With r2SCAN+rVV10, we obtain for PdReSe2Te2 (space group Pm) a volume of 22.8 Å³/atom. Calculations on CdMg2N2 (space group P-3m1) with PBE yield a calculated band gap of 0.34 eV. With mBJ, we obtain for β-trisilicon tetranitride (space group P63/m) a calculated smallest direct gap of 5.827 eV. When Si3N4 (Fd-3m) is measured, the band gap is 4.85 eV (powder, soft X-ray emission and absorption). Calculations on Ru4GeSi3 (space group R3) (+2% biaxial strain in the (0001) plane, other dimensions held) with PBEsol (remark: without LO-TO splitting) yield a highest zone-center phonon of 412 cm-1. Calculations on YSc2N3 (space group C2/c) with mBJ (remark: doubtful) yield an electron effective mass of 0.33 m_e. With MACE-MPA-0 (machine-learned potential), we obtain for CeNO4 (space group Cmcm) (uniaxial [100] strain of -3%) an energy relative to the unstrained cell of 2.134 meV/atom and a uniaxial stress, positive in tension of -1.450 GPa. With PBE+D3(BJ), we obtain for Hg4Ga4SSe7 (space group P3m1) (cell parameters taken from In4Ga4SSe7) a density of states within about 0.4 eV of the Fermi level of 0.463 states/eV per atom. Calculations on Sc2InGaY2N6 (space group C2) with PET-MAD-S 1.6+D3(BJ) (machine-learned potential) (remark: without LO-TO splitting) yield a highest zone-center phonon of 634 cm-1. Calculations on NiZnSe2 (space group R-3m) (-1.6% biaxial strain in the (0001) plane) with r2SCAN yield a volume of 16.6 Å³/atom. Calculations on a two-dimensional (2D) nanosheet of Sb2SeTe2 (+4.8% equibiaxial in-plane strain) with PET-MAD-S 1.6 (machine-learned potential) yield an energy relative to the unstrained cell of 29.55 meV/atom and a mean in-plane stress, positive in tension of 2.923 N/m. Calculations on Mg2ZnHgSTe3 (space group Pmm2) (under biaxial strain of -1% in the (001) plane) with LDA yield a calculated band gap of 0.55 eV. Calculations on BN (space group P-6m2) (+2% biaxial strain in the (0001) plane) with rev-vdW-DF2 (remark: doubtful) yield a hole mass (harmonic mean over directions) of 0.946 m_e. Calculations on ordered Mg0.5Zn0.5O (space group R3m) with SevenNet-l3i5 (machine-learned potential) yield a volume of 12.3 Å³/atom. Calculations on Sr2In2AlPb (space group P3m1) with PBE yield a volume of 30.8 Å³/atom. With vdW-DF-C09, we obtain for Pb2NbSnSe6 (space group P4/mmm) a density of states within about 0.2 eV of the Fermi level of 0.321 states/eV per atom. With Tersoff (force field), we obtain for ordered Ge0.375Si0.625 (space group Cmm2) (P = 6 GPa) a volume of 19.7 Å³/atom. With HSE06@PBE, we obtain for gamma-C2S (space group Pnma) a calculated band gap of 5.97 eV. Calculations on PtSbTe3 (space group R-3m) with rev-vdW-DF2 yield a volume of 27.4 Å³/atom. Calculations on TiIn (space group Pm-3m) (cell parameters taken from HfIn) with vdW-DF-cx (remark: doubtful) yield a mean Fermi velocity of 2.337 10⁵ m/s. Calculations on Cr3GaB4 (space group Pmmm) (+3.6% biaxial strain in the (001) plane, other dimensions held) with PBEsol yield a density of states within about 0.2 eV of the Fermi level of 0.611 states/eV per atom, an energy relative to the unstrained cell of 39.99 meV/atom and a mean in-plane stress, positive in tension of 19.73 GPa. With PBEsol, we obtain for CdZnSe2 (space group P3m1) (at 6 GPa) a volume of 23.0 Å³/atom. With PET-MAD-S 1.6 (machine-learned potential), we obtain for AgGaSeTe (space group Cm) (uniaxial [001] strain of -0.8%) a volume of 23.2 Å³/atom. With PBEsol, we obtain for CuGaOSe (space group R3m) a density of states within about 0.2 eV of the Fermi level of 0.394 states/eV per atom and a mean Fermi velocity of 3.047 10⁵ m/s. With PBE, we obtain for HfTi2VO8 (space group Pmmm) (+2% uniaxial strain along [001]) a volume of 11.2 Å³/atom.